Simulation summary

Crystal, Space group, System, Method, Remark, Result, experimental value
zircon (ZrSiO4), -, biaxially strained by +2% in the (110) plane, rigid-ion Morse (force field), -, volume per atom 11.1 Å^3/atom, unstrained ZrSiO4 (I41/amd): volume = 10.88 Å³/atom (diffraction)
CsAg3F6, Cmmm, -, r²SCAN, -, average DOS within approximately ±0.2 eV of the Fermi level 0.402 states/eV per atom, -
cubic quadruple perovskite Mn7LaO12, -, -, r²SCAN, -, average DOS within approximately ±0.4 eV of the Fermi level 0.158 states/eV per atom; spin polarization near the Fermi level 99.51 %; maximum site-projected spin moment 3.901 Bohr magnetons, "Mn7LaO12 (C2/m): ordered moment = 3.86 μB (for Mn, the largest, on the A-site manganese, at 1.5 K, by neutron diffraction, on a powder)"
GdPdAl, P-62m, -, HSE, -, volume per atom 20.4 Å^3/atom, -
Al2Ga2Lu, I4/mmm, -, AM05, -, average DOS within approximately ±0.2 eV of the Fermi level 0.393 states/eV per atom, -
NbW2Ge2Si4, Fmm2, -, PET-OMat-S (machine-learned potential), -, formation energy per atom -0.24 eV atom⁻¹, -
Sc5YSiSe3S2, Cm, -, r2SCAN+rVV10, doubtful: it includes the strain energy of another functional's geometry, formation energy per atom -1.86 eV atom⁻¹, -
Cs2CdGeTe4, I-42m, -, HSE, -, formation energy per atom -0.72 eV atom⁻¹, -
CClN, R3m, -, RPA@r2SCAN, -, formation energy per atom 0.36 eV atom⁻¹, -
tetragonal SiS2, I-42d, +2.4% shear strain between [110] and [001], PBEsol+D3(BJ), -, strain energy per atom 1.590 meV per atom; shear component of the stress tensor 1.045 GPa, -
CoB, Pnma, under +4.5% shear between [100] and [010], PBEsol+DMFT, -, calculated bandgap 0.00 eV, "unstrained CoB (Pnma): band gap = 0 eV (a metal, no gap)"
ordered CrS1.5Se0.5, P3m1, biaxially strained by +0.5% in the (0001) plane, optB88-vdW, doubtful: the gap is so narrow that the bands may be crossed or inverted, "calculated direct gap Eg,dir 0.528 eV", -
AgLaCaSSe2, Cmcm, -, GAM, -, volume per atom 27.0 Å^3/atom, -
WTa3C4, Pm-3m, -, MS2, -, volume per atom 10.8 Å^3/atom, -
Te, P3121, +2.4% uniaxial strain parallel to [0001], HSE, -, "calculated direct gap Eg,dir 0.749 eV; strain energy per atom 2.599 meV per atom; axial stress under uniaxial loading (tensile positive) 0.952 GPa", unstrained Te (P3121): band gap = 0.33 eV
C7H4Br2O, P21/m, biaxially strained by +1.5% in the (010) plane, HSE06+D3, -, length of lattice vector a 4.149 Å; lattice parameter b 14.76 Å; lattice parameter c 6.235 Å; density ρ 2.297 g cm⁻³; average nearest-neighbor distance ⟨dNN⟩ 1.259 Å; minimum first-shell distance around H 1.084 Å, -
Cu4ScGd, P21/m, -, HSE, doubtful: it includes the strain energy of another functional's geometry, formation energy per atom -0.16 eV atom⁻¹, -
Pb7SnSe4Te4, Pm, -, rev-vdW-DF2, doubtful, electron effective mass 0.12 m_0, -
Mg2Cd2S3Te, R3m, -, GGA-PBEsol, -, hole effective mass (harmonic mean over directions) 0.398 m_0, -
AuHgNi10, C2/m, -, HSE, "doubtful: the cells may be in different spin or electronic states, so their differences needn't come from the stated change", total magnetic moment per atom 0.72 μ_B/atom, -
SnMnLi2Se4, I-4, -, r²SCAN, -, maximum site-projected spin moment 4.369 Bohr magnetons, -
WPd8, I4/mmm, -, EAM (force field), -, minimum optical phonon frequency ω_min at the Γ point (imaginary modes negative) 99.90 cm-1, -
UNa4O5, I4/m, +0.75% uniaxial strain parallel to [001], PET-OMat-S (machine-learned potential), -, volume per atom 13.7 Å^3/atom, -
TiAg2K2Se4, C222, -, rSCAN, doubtful, electron effective mass 0.94 m_0, -